Computed values

Q: What does PBEsol give for Cu4Zn2Sn2Se7S in P1 (under an applied pressure of 3 GPa)?
A: The volume is 21.3 Å^3/atom.

Task: estimate the PBEsol result for GaAlB2P4 in Pm (remark: without LO-TO splitting).
Answer: highest optical phonon frequency at Γ 714 cm⁻¹

Task: estimate the r²SCAN result for Hf4Ga3Si5 in Cm.
Answer: density 8.781 g/cm³, average nearest-neighbour interatomic distance 2.603 Å, a-axis lattice constant 7.460 Å, lattice parameter b 7.460 Å, lattice parameter c 7.465 Å and conventional unit cell angle β 104.5 degrees

Task: estimate the r²SCAN result for Zn2SnGeBi4 in I-4.
Answer: density of states within about 0.2 eV of the Fermi energy 0.075 states/eV per atom

Q: What does HSE06 give for Ge4S7O in P1?
A: The harmonic average of the effective mass of holes over crystal directions is 0.817 m0, the VRH shear modulus G is 17.23 GPa, the VRH Young's modulus is 40.49 GPa, the ω_max(Γ) of the simulation cell is 813.6 cm⁻¹, the enthalpy of mixing ΔH_mix from the P41212 end members GeO2 and GeS2 is 28.15 meV atom⁻¹ and the Poisson's ratio (Hill) is 0.175.

Task: estimate the r2SCAN+rVV10 result for Pb2GaNbO6 in P4/mmm.
Answer: formation energy from the elements -2.11 eV atom⁻¹

Q: What does PBEsol give for Ti5TaAl2C4 in P3m1?
A: The density of states within about 0.4 eV of the Fermi energy is 0.326 states/eV per atom, the VRH shear modulus G is 138.9 GPa, the VRH Young's modulus is 330.2 GPa, the C11 is 376.9 GPa, the C12 is 81.02 GPa and the C13 is 91.09 GPa.

Task: estimate the SevenNet-0 (machine-learned potential) result for ZrTiSb2O in C2/m (remark: doubtful: it relaxed to a cell whose proportions differ from the given one's by over 8%; without LO-TO splitting).
Answer: highest optical phonon frequency at Γ 530 cm⁻¹

Task: estimate the SCAN+rVV10 result for RbMgSbI6 in P312.
Answer: volume 44.1 Å^3/atom

Task: estimate the SG4 result for BaAs in C2/m.
Answer: computed energy gap 0.00 eV

Q: What does r²SCAN give for In3Ga2AsSb4 in R3m?
A: The formation energy from the elements is -0.24 eV atom⁻¹.

Task: estimate the PBEsol result for Hf2MnAu in P4/mmm.
Answer: lowest zone-centre optic mode frequency (negative when imaginary) 79.56 cm⁻¹

Task: estimate the SevenNet-l3i5 (machine-learned potential) result for YPdAl2 in Cmcm.
Answer: lowest zone-centre optic mode frequency (negative when imaginary) 84.15 cm⁻¹

Task: estimate the PBE0 result for BeHg3SeTe3 in R3m.
Answer: computed smallest valence-to-conduction band gap at the same k-point 0.719 eV

Q: What does r²SCAN give for In4N3P in P3m1?
A: The volume is 17.8 Å^3/atom.

Task: estimate the r2SCAN+rVV10 result for Ba3Sc4O9 in R-3.
Answer: harmonic average of the effective mass of holes over crystal directions 1.356 m0

Task: estimate the PBEsol result for SnTe in Pnma (remark: doubtful: the gap is so narrow that the bands may be crossed or inverted).
Answer: computed smallest valence-to-conduction band gap at the same k-point 0.308 eV
When SnTe (NaCl type, Fm-3m) is measured, the band gap is 0.3 eV.

Q: What does PET-OMat-S (machine-learned potential) give for EuMg6In2 in P4/mmm?
A: The volume is 25.6 Å^3/atom.

Task: estimate the HSE06 result for TiRhAl2 in P4mm (remark: doubtful: it includes the strain energy of another functional's geometry).
Answer: formation energy from the elements -0.69 eV atom⁻¹

Task: estimate the r2SCAN+D3(BJ) result for NbOCl2Br in C2/m.
Answer: smallest first-neighbour distance of oxygen 1.911 Å and longest O bond length in the first coordination shell 1.911 Å

Task: estimate the PBEsol result for CaMgScIn in F-43m.
Answer: B0 48 GPa

Q: What does LDA give for 4H-ZnS?
A: The volume is 19.0 Å^3/atom.
In experiments on ZnS (P63mc), the volume is 19.81 Å³/atom (4-layer polytype, diffraction).

Task: estimate the rev-vdW-DF2 result for h-BN in P6_3/mmc ((0001) in-plane biaxial strain of -1.2%).
Answer: lowest zone-centre optic mode frequency (negative when imaginary) 47.81 cm⁻¹

Q: What does HISS give for Zn3SnS4 in P4/mmm?
A: The volume is 18.3 Å^3/atom.